Simulation summary

Sc3C2 [P-3m1], at 10 GPa / MS1 / volume 14.1 Å³ per atom
Ga2AlNP2 [Imm2] / DFT-r2SCAN / mean electron mass 0.15 electron masses
rutile SnO2, uniaxial [001] strain of +1.2% / DFT-PBEsol / volume 12.3 Å³ per atom [measured: unstrained SnO2 (P42/mnm): volume 11.97 Å³/atom (diffraction)]
B2 FeSi / DFT-r2SCAN / calculated band gap 0.00 eV [measured: FeSi (cubic B20, P213): band gap 0.07 eV (single crystal, 10 K, infrared reflectivity with Kramers-Kronig analysis)]
trigonal ordered HgSe0.5Te0.5 [P3m1] / r²SCAN+rVV10+SOC / energy of formation -0.20 eV per atom
rhombohedral KErTe2 [R-3m] / DFT-HSE06 / largest spin moment on one atom 3.013 μB
tetragonal Pt2AgCu5 [P4/mmm] / DFT (LDA) / density of states within about 0.2 eV of the Fermi level 0.405 states/eV per atom
Hf2Ta3NbN6 [P-6m2] / DFT-r2SCAN / energy of formation -1.43 eV per atom
orthorhombic Ti3VCN [Imm2] / DFT-r2SCAN (remark: without LO-TO splitting) / top optical phonon 707 cm⁻¹
trigonal SrLaAg2As2 [P-3m1], fixed SrLaAg2Sb2 cell / PET-MAD-S 1.6 (machine-learned potential) (remark: without LO-TO splitting) / top optical phonon 117 cm⁻¹
monoclinic Y2AgF8 [C2/m] / DFT-PBEsol / volume 14.5 Å³ per atom
monoclinic Mg2C3 [C2/m], -1.5% (100) biaxial strain / DFT-HSE06 / volume 10.7 Å³ per atom
rhombohedral BaMgS2O8 [R-3], under biaxial strain of +2.4% in the (10-10) plane, other dimensions fixed / MN12-L / calculated smallest direct gap 6.515 eV
trigonal SrSiSO6 [P312] / r²SCAN+rVV10 (remark: doubtful) / hole mass (harmonic mean over directions) 4.626 m_e
monoclinic BaCoS2O8 [C2/m] / HISS / lowest optical phonon at the zone centre (negative if imaginary) -243.6 cm⁻¹
tetragonal Sc2TiMnAu8 [I4/mmm] / r²SCAN+rVV10 / net moment 0.38 μB per atom